Simulation summary

Calculations on Sb2O2Se (Immm) (at 2 GPa) with r²SCAN yield a cell volume per atom of 20.3 Å3/atom.

Calculations on O (I4/mmm) (at 4 GPa) with r2SCAN+D3(BJ) yield a cell volume per atom of 9.4 Å3/atom.

Calculations on tetragonal AuGaGeSe4 (I-4) with PBEsol yield a cell volume per atom of 24.2 Å3/atom.

With PBEsol, we obtain for monoclinic Ti2Ta2Nb2C3 (C2/m) ([100] axis strained uniaxially by +0.75%) a cell volume per atom of 13.4 Å3/atom.

In experiments on InAs (F-43m) at ambient pressure, the volume is 27.79 Å³/atom (diffraction). With GFN1-xTB (tight binding), we obtain for rocksalt InAs (Fm-3m) (under 3 GPa) a cell volume per atom of 18.9 Å3/atom.

As measured, W (Im-3m) has a volume of 15.85 Å³/atom (diffraction). Calculations on W (P63/mmc) with PET-OMat-S (machine-learned potential) yield a cell volume per atom of 16.6 Å3/atom.

With WC, we obtain for tetragonal Ti4CoHg (P4/mmm) a cell volume per atom of 15.8 Å3/atom.

With r²SCAN, we obtain for AgCNSe (Pnnm) a cell volume per atom of 22.3 Å3/atom.

Measurements on NpSn3 (Pm-3m) find a volume of 24.77 Å³/atom (diffraction). Calculations on NpSn3 (Pm-3m) with r²SCAN yield a cell volume per atom of 25.9 Å3/atom.

With HSE06, we obtain for monoclinic Bi2AlS4Cl (C2/m) (under 1.5 GPa) a cell volume per atom of 22.4 Å3/atom.

With MACE-MPA-0 (machine-learned potential), we obtain for SrCd4Ge3 (P4/mmm) a cell volume per atom of 24.2 Å3/atom.

Experimentally, GeTe (Fm-3m) at ambient pressure has a volume of 26.81 Å³/atom (diffraction). Calculations on cubic GeTe (Fm-3m) (at 8 GPa) with r2SCAN+SOC yield a cell volume per atom of 23.7 Å3/atom.

Calculations on hexagonal RbKNaAs (P63mc) with PET-MAD-S 1.6 (machine-learned potential) yield a cell volume per atom of 34.3 Å3/atom.

In experiments on YTaO4 (P2/c), the volume is 12.21 Å³/atom (diffraction). With PET-OMAD-S+D3(BJ) (machine-learned potential), we obtain for M'-type YTaO4 a cell volume per atom of 11.9 Å3/atom.

Calculations on tetragonal CaIn2As (P4/mmm) with PBEsol yield a cell volume per atom of 23.7 Å3/atom.

With PET-OMat-S+D3(BJ) (machine-learned potential), we obtain for tetragonal GaAl4As2Sb3 (I-4m2) (-0.5% biaxial strain parallel to (001)) a cell volume per atom of 26.4 Å3/atom.

With r2SCAN+D3(BJ), we obtain for GaB3N4 (Imm2) (at 8 GPa) a cell volume per atom of 9.1 Å3/atom.

With PET-OMAD-S (machine-learned potential), we obtain for SrRh2S6 (P-31m) a cell volume per atom of 19.3 Å3/atom.

Experiment gives unstrained C2H8ClN5O (P-1) a volume of 9.67 Å³/atom (120 K, diffraction). With r2SCAN+D4, we obtain for triclinic C2H8ClN5O (P-1) ([001] axis strained uniaxially by -1.5%) a cell volume per atom of 9.4 Å3/atom.

Calculations on VCuAl (P4/nmm) (-1.5% biaxial strain in the (100) plane) with BEEF-vdW yield a cell volume per atom of 13.5 Å3/atom.

With PET-OMat-S+D3(BJ) (machine-learned potential), we obtain for tetragonal Ba2TiSnO6 (P4/mmm) (P4/mmm ordering, 33% unlike pairs) a cell volume per atom of 13.6 Å3/atom.

Calculations on orthorhombic CoReS4 (Cmmm) with r²SCAN yield a cell volume per atom of 16.7 Å3/atom.

With r²SCAN, we obtain for monoclinic Sr2WTiO6 (C2/m) a cell volume per atom of 12.4 Å3/atom.

With LDA, we obtain for rhombohedral H4PbAsCl3 (R3) a cell volume per atom of 19.0 Å3/atom.

Calculations on V2Sn2S3Se5 (P3m1) (no spin) with rev-vdW-DF2 yield a cell volume per atom of 21.8 Å3/atom.

With HSE06, we obtain for Ba2Pd2TeSeO12 (C2) a cell volume per atom of 14.6 Å3/atom.

Calculations on monoclinic ordered Hf0.25Ti0.75Al2 (Cm) with PET-OMat-S (machine-learned potential) yield a cell volume per atom of 16.4 Å3/atom.

With LDA, we obtain for hexagonal CoGe (P6/mmm) a cell volume per atom of 13.1 Å3/atom.

Calculations on tetragonal Hf5Ni3 (P4/mmm) with PBEsol yield a cell volume per atom of 17.0 Å3/atom.

With HSE12, we obtain for HfNiAgAl (F-43m) a cell volume per atom of 15.7 Å3/atom.

With r2SCAN+rVV10, we obtain for tetragonal Al7PSb6 (I-4m2) a cell volume per atom of 27.8 Å3/atom.

With PET-OMat-S (machine-learned potential), we obtain for orthorhombic TaPt6Pb (Amm2) a cell volume per atom of 16.9 Å3/atom.